crystal, space group, system, theory, remark, result, measured
Ba2LaAcO4Cl2, Amm2, -, r2SCAN, -, onset of strong absorption (10 per μm) 5.147 eV; reflectance at 589 nm 10.62 %; refractive index at 589 nm 1.967; extinction coefficient at 589 nm 0.000; refractive index at 193 nm 2.490; extinction coefficient at 193 nm 0.787, -
FeIr₄La₂Si₃, No. 115, -, PBEsol, not the ground state, density of states within about 0.2 eV of the Fermi level 0.538 states/eV per atom; spin polarisation near the Fermi level -4.10 %; shear modulus (Hill average) 71.57 GPa; Young's modulus (Hill average) 189.3 GPa; elastic constant C11 267.1 GPa; elastic constant C12 133.9 GPa, -
C₂₆H₁₀F₂N₄S₂, No. 2, at 4 GPa, HSE06+D3, -, volume 9.6 Å³/atom, "C26H10F2N4S2 (P-1) at ambient pressure: volume 11.63 Å³/atom (298 K, diffraction)"
Li₂PtY₃, No. 164, on the lattice of Y3PtZn2, PBEsol, -, density of states within about 0.2 eV of the Fermi level 0.632 states/eV per atom, -
CrCu2, I4/mmm, on the lattice of CrAu2, PBEsol, -, mean distance to the nearest neighbour 2.774 Å; mean distance from the Cu site to its 10 nearest neighbours 2.787 Å, -
Al₄CO₄, No. 36, +6.75% shear strain between [010] and [100], LAK, -, median energy of the optical transitions 10.06 eV, -
LaYCu2O4, P-3m1, -, SevenNet-l3i5 (machine-learned potential), -, lowest optical phonon at the zone centre (negative if imaginary) 34.86 cm⁻¹, -
CaF2, Fm-3m, -, HSE06, -, electron effective mass 0.55 m_e, -